First-principles data

compound & space group & system & theory & remark & result & measured \\
\hline
SiO2 & I41/amd & - & GGA-PBEsol & - & min. optical phonon freq. at Γ (imag. as negative) 337.3 cm⁻¹; mean high-frequency relative permittivity 3.256; isotropically averaged refractive index n(λ → ∞) 1.804; birefringence Δn (n_e − n_o) 0.018 & SiO2 (amorphous): electronic permittivity 2.15 (high-frequency dielectric constant); SiO2 (amorphous, fused silica glass): refractive index 1.458 (at 589 nm); SiO2 (quartz, P3121): size of the birefringence 0.009 (amethyst quartz) \\
Ag₂AuSn₄ & C2/m, no. 12 & biaxially strained by +1.5% in the (001) plane & r2SCAN meta-GGA & - & lattice constant a 13.43 Å; unit-cell edge length b 4.496 Å; cell length c 5.767 Å; ρ 8.856 g/cc; mean nearest-neighbor separation 2.839 Å; minimum first-shell distance around Au 2.825 Å & - \\
Se₁₀Sn₃Zr₂ & C2/m, no. 12 & uniaxially strained by -0.8% along [010] & rev-vdW-DF2 & - & strain energy 0.518 meV atom⁻¹; uniaxial tensile stress (negative in compression) -0.779 GPa & - \\
CdO₃Sn & R32, no. 155 & R3-type order, 75% pairs of dissimilar atoms & GGA-PBEsol & - & V/N 12.9 Å³/atom & - \\
Co₂NbSi & Fm-3m, no. 225 & - & vdW-DF2 & - & 589 nm reflectivity 55.78 %; refractive index n (λ = 589 nm) 4.988; Im(ñ) at 589 nm 3.043; refractive index n (λ = 193 nm) 1.750; Im(ñ) at 193 nm 2.514 & - \\
Al₂AsSb & Aem2, no. 39 & - & r2SCAN meta-GGA & - & formation enthalpy -0.42 eV/atom & - \\
Ca₄Pd₃PtZn₂ & C2, no. 5 & - & PET-OMat-S (machine-learned potential) & without LO-TO splitting & highest Γ-point phonon frequency 210 cm⁻¹ & - \\
Br₃CsNi & P6₃/mmc, no. 194 & - & HSE06 hybrid DFT & - & maximum site-projected spin moment 1.611 μB & - \\
Cu₃O₅Sr₂ & Cmmm, no. 65 & uniaxially strained by +1.6% along [100] & GGA-PBEsol & - & DOS near E_F (about ±0.2 eV) 0.320 states/eV per atom; strain energy 1.845 meV atom⁻¹; uniaxial tensile stress (negative in compression) 2.914 GPa & - \\
Li₂MgSe₄Sn & I-4, no. 82 & - & PET-MAD-S 1.6 (machine-learned potential) & - & formation enthalpy -1.11 eV/atom & - \\
gamma''-NbNi₃ & I4/mmm, no. 139 & biaxially strained by +0.75% in the (001) plane & GGA-PBEsol & - & V/N 12.0 Å³/atom & unstrained NbNi3 (I4/mmm): volume 12.14 Å³/atom (diffraction) \\
AlGaO₇Zn₄ & P6₃/mmc, no. 194 & - & GGA-PBEsol & - & conduction-band effective mass 0.21 m0 & - \\